Computed values

Task: estimate the r2SCAN meta-GGA result for cubic Ti5Ta3N8 (space group Im-3m).
Answer: compression modulus 303 GPa

Q: What does r2SCAN+rVV10 give for hexagonal Rb4Y3BiO8 (space group P6_3/mmc)?
A: The compression modulus is 88 GPa.

Q: What does r2SCAN meta-GGA give for orthorhombic Zr5CTe3 (space group Pnma)?
A: The compression modulus is 53 GPa.

Task: estimate the r2SCAN meta-GGA result for MnTiO4 (space group P21212).
Answer: compression modulus 234 GPa

Q: What does r2SCAN+rVV10 give for cubic TlInCl2 (space group P2_13)?
A: The compression modulus is 21 GPa.

Q: What does r2SCAN meta-GGA give for W8OsSi18 (space group I4/mmm)?
A: The compression modulus is 234 GPa.

Task: estimate the r2SCAN+rVV10 result for RbGaGe (space group P4/nmm).
Answer: compression modulus 24 GPa

Q: What does r2SCAN meta-GGA give for cubic FeNi4Cd (space group F-43m)?
A: The compression modulus is 170 GPa.

As measured, FeAl2O4 (normal spinel, Fd-3m) has a bulk modulus of 193.9 GPa (literature compression study).
Q: What does r2SCAN+U give for tetragonal FeAl2O4 (space group I4_1/amd)?
A: The compression modulus is 206 GPa.

Q: What does r2SCAN meta-GGA give for tetragonal Zn3Al6SiP4Se8 (space group I-4)?
A: The compression modulus is 60 GPa.

Q: What does r2SCAN meta-GGA give for hexagonal CrVN2 (space group P-6m2)?
A: The compression modulus is 282 GPa.

Q: What does r2SCAN meta-GGA give for MgZn2In4Al3SnSbN12 (space group P1)?
A: The compression modulus is 157 GPa.

Q: What does r2SCAN meta-GGA give for orthorhombic Co13Ni3 (space group Amm2)?
A: The compression modulus is 226 GPa.

Q: What does r2SCAN meta-GGA give for Ti2Fe4AlSb (space group P4/mmm)?
A: The compression modulus is 212 GPa.

Q: What does r2SCAN+U give for triclinic La4Zn2TaVO12 (space group P-1)?
A: The compression modulus is 159 GPa.

Task: estimate the r2SCAN meta-GGA result for hexagonal WP6O9 (space group P6_3/mmc).
Answer: compression modulus 137 GPa

Q: What does r2SCAN meta-GGA give for PdAuSb3 (space group Pm)?
A: The compression modulus is 64 GPa.

Task: estimate the r2SCAN meta-GGA result for dolomite-type SrSn(BO3)2.
Answer: compression modulus 118 GPa

Q: What does r2SCAN+U give for monoclinic V13O33 (space group Cm)?
A: The compression modulus is 24 GPa.

Experiment gives GeO2 (tetragonal, P42/mnm) a bulk modulus of 259 GPa.
Q: What does r2SCAN meta-GGA give for orthorhombic GeO2 (space group Pbcn)?
A: The compression modulus is 250 GPa.

Q: What does r2SCAN meta-GGA give for Fe2BeAl3 (space group Fd-3m)?
A: The compression modulus is 120 GPa.

Q: What does r2SCAN meta-GGA give for tetragonal KHf2N3 (space group I4/mmm)?
A: The compression modulus is 161 GPa.

Task: estimate the r2SCAN meta-GGA result for orthorhombic SrCa2O3 (space group Immm).
Answer: compression modulus 107 GPa

Q: What does r2SCAN meta-GGA give for cubic Zr5Tc4 (space group I-43m)?
A: The compression modulus is 166 GPa.

Task: estimate the r2SCAN meta-GGA result for trigonal Sc2HfFe5Co (space group P-3m1).
Answer: compression modulus 133 GPa

Task: estimate the r2SCAN+rVV10 result for Rb4KCuO3 (space group Immm).
Answer: compression modulus 30 GPa

Q: What does r2SCAN meta-GGA give for tetragonal V5Ge3 (space group I4/mcm)?
A: The compression modulus is 143 GPa.

Q: What does r2SCAN meta-GGA give for tetragonal Ac3Si6N11 (space group P-42_1m)?
A: The compression modulus is 170 GPa.

Task: estimate the r2SCAN+U result for monoclinic Ca2CrTiO6 (space group P2_1/c).
Answer: compression modulus 193 GPa

Task: estimate the r2SCAN+rVV10 result for orthorhombic Na2NiRh3Si4 (space group Pmm2).
Answer: compression modulus 77 GPa

Q: What does r2SCAN meta-GGA give for triclinic CaAl2SiO6 (space group P-1)?
A: The compression modulus is 144 GPa.

Q: What does r2SCAN meta-GGA give for Nb3Pd2Pt6Au (space group C2/m)?
A: The compression modulus is 235 GPa.